C15 Al₂Ca, wavelength: 250, thickness: 10
functional: PBEsol, from the optical spectrum
plasma energy of the free electrons: 5.86 eV

BaIr [P63/mmc], wavelength: 633, thickness: 10
functional: r2SCAN+rVV10, from the optical spectrum
plasma energy of the free electrons: 5.11 eV

Al₇Ca₂Si [P4mm, #99]
functional: r2SCAN, from the optical spectrum
plasma energy of the free electrons: 4.76 eV

Ag₃Cs₂BH₄ [P3m1, #156]
functional: r2SCAN+rVV10, from the optical spectrum
plasma energy of the free electrons: 4.18 eV

Sr3Au4 [R-3], wavelength: 633, thickness: 10
functional: PBEsol, from the optical spectrum
plasma energy of the free electrons: 3.28 eV

AlIn₃HgMg₅ [P4mm, #99]
functional: r2SCAN, from the optical spectrum
plasma energy of the free electrons: 8.45 eV

ZrHCl₂ [Cmcm, #63]
functional: r2SCAN, from the optical spectrum
plasma energy of the free electrons: 2.89 eV

BaPd2Al2 [I4/mmm], wavelength: 633, thickness: 10
functional: PBEsol, from the optical spectrum
plasma energy of the free electrons: 5.24 eV

Hg₂BaLi₃ [P6/mmm, #191], wavelength: 555, thickness: 10
functional: PBEsol, from the optical spectrum
plasma energy of the free electrons: 4.43 eV

Cu₂Ca₃O₄Br₂ [I4/mmm, #139]
functional: r2SCAN, from the optical spectrum
plasma energy of the free electrons: 3.01 eV

PtCaN [P4₂/mmc, #131]
functional: r2SCAN+rVV10, from the optical spectrum
plasma energy of the free electrons: 4.97 eV

Al₂Cd₂Sr [I4/mmm, #139]
functional: r2SCAN+rVV10, from the optical spectrum
plasma energy of the free electrons: 5.81 eV

InAuMg₂ [F4̄3m, #216]
functional: r2SCAN, from the optical spectrum
plasma energy of the free electrons: 6.48 eV

Sr2Cd2Zn [Immm]
functional: r2SCAN, from the optical spectrum
plasma energy of the free electrons: 4.23 eV

ordered Sr₀.₅Ca₀.₅Al₂ [F4̄3m, #216]
functional: r2SCAN, from the optical spectrum
plasma energy of the free electrons: 5.56 eV

Ba2Pd4Sb2Se [P-3m1]
functional: r2SCAN, from the optical spectrum
plasma energy of the free electrons: 3.37 eV

ordered Ba₀.₅Sr₀.₅Sn₃ [P6̄m2, #187]
functional: r2SCAN, from the optical spectrum
plasma energy of the free electrons: 5.28 eV

InPt₂Se₃ [P3̄m1, #164]
functional: r2SCAN+rVV10, from the optical spectrum
plasma energy of the free electrons: 2.84 eV

Hg2InNbF6 [P3]
functional: r2SCAN+rVV10, from the optical spectrum
plasma energy of the free electrons: 2.79 eV

Bi₃CuPd₃Mg₂ [P3m1, #156]
functional: r2SCAN+rVV10, from the optical spectrum
plasma energy of the free electrons: 5.42 eV

SnLi [Pm3̄m, #221], wavelength: 800, thickness: 10
functional: PBEsol, from the optical spectrum
plasma energy of the free electrons: 9.27 eV

Pd₂Li₂Sb [R3̄m, #166], wavelength: 633, thickness: 10
functional: PBE, from the optical spectrum
plasma energy of the free electrons: 5.49 eV

NbPbS₂ [P6₃/mmc, #194]
functional: r2SCAN, from the optical spectrum
plasma energy of the free electrons: 3.80 eV

AlThSiC₂ [P3m1, #156], wavelength: 633, thickness: 10
functional: r2SCAN, from the optical spectrum
plasma energy of the free electrons: 4.81 eV

C40 NbSi₂
functional: r2SCAN+rVV10, from the optical spectrum
plasma energy of the free electrons: 3.45 eV
measured: plasma energy = 2.3 eV (Drude fit to optical constants)

KBi [Imma]
functional: r2SCAN, from the optical spectrum
plasma energy of the free electrons: 3.05 eV

Li₄H₃ [R3̄m, #166]
functional: r2SCAN, from the optical spectrum
plasma energy of the free electrons: 3.08 eV

HgCu₂S₃ [Imm2, #44]
functional: r2SCAN, from the optical spectrum
plasma energy of the free electrons: 3.73 eV

Ga₃Zr₅ [P6₃/mcm, #193]
functional: r2SCAN, from the optical spectrum
plasma energy of the free electrons: 2.22 eV

Y₂PBr₂ [R3̄m, #166]
functional: r2SCAN+rVV10, from the optical spectrum
plasma energy of the free electrons: 3.37 eV

ordered Sr₀.₅Ca₀.₅Hg [Fm3̄m, #225]
functional: r2SCAN, from the optical spectrum
plasma energy of the free electrons: 5.70 eV

C15 Zn₂Mg
functional: r2SCAN, from the optical spectrum
plasma energy of the free electrons: 6.33 eV